DFT results

- monoclinic Ga2Se3, -1% uniaxial strain along [001]: r2SCAN calculated band gap 1.60 eV; vs experiment: unstrained Ga2Se3 (β, Cc): band gap = 2.04 eV (77 K, indirect, electroabsorption)
- TaCoNiAl5 (Pmm2): PBEsol bulk modulus 148 GPa
- La2Co17 (R-3m): PBEsol+DMFT calculated band gap 0.00 eV
- ReB3 (R-3m), +3% biaxial strain in the (0001) plane, other dimensions held: SCAN+rVV10 density of states within about 0.2 eV of the Fermi level 0.342 states/eV per atom, energy relative to the unstrained cell 32.51 meV/atom, mean in-plane stress, positive in tension 18.30 GPa
- InNbO4 (P2/c), +1% uniaxial strain along [010]: GW (G₀W₀@HSE06) calculated band gap 5.23 eV
- SrNiCuSi (R3m): PBEsol+DMFT largest lasting moment of a d shell in the paramagnet 0.050 μB, largest instantaneous moment of a d shell 0.919 μB, mass enhancement of the quasiparticles 1.111
- PtF4 (I41md), +1.5% uniaxial strain along [110]: PBEsol lattice constant a 6.655 Å, lattice constant c 5.805 Å, density 7.007 g/cm³, mean distance to the nearest neighbour 1.909 Å, shortest distance from F to its first shell of neighbours 1.869 Å, longest distance from F to its first shell of neighbours 2.039 Å; vs experiment: unstrained PtF4 (Fdd2): density = 7.08 g/cm³
- ScTiRu6B (P4/nmm): r2SCAN density of states within about 0.4 eV of the Fermi level 1.114 states/eV per atom, energy relative to the F-43m order -17.82 meV/atom
- Fe2Ga3 (P-3m1): LDA elastic constant C13 47.85 GPa, elastic constant C33 328.8 GPa, elastic constant C44 56.69 GPa, largest spin moment on one atom 1.689 μB, magnetocrystalline anisotropy (positive for an easy axis) 0.052 meV/atom, magnetocrystalline anisotropy per volume (positive for an easy axis) 0.620 MJ/m³
- CaNiF6 (R-3): r2SCAN onset of strong absorption (10 per μm) 2.899 eV, extinction coefficient at 589 nm 0.002, refractive index at 193 nm 0.051, extinction coefficient at 193 nm 0.454
- TiS3 (P2_1/m), +3.6% shear strain between [100] and [010]: HSE06+D3 calculated smallest direct gap 0.967 eV, energy relative to the unstrained cell 2.804 meV/atom, shear stress 1.357 GPa; vs experiment: TiS3 (P21/m): optical gap = 1.07 eV (at an unstated temperature, from the photocurrent's spectrum, on interconnected ribbons)
- HfZr2S6 (P-31m): MACE-MPA-0+D3(BJ) (machine-learned potential) elastic constant C44 7.40 GPa, Poisson's ratio (Hill average) 0.281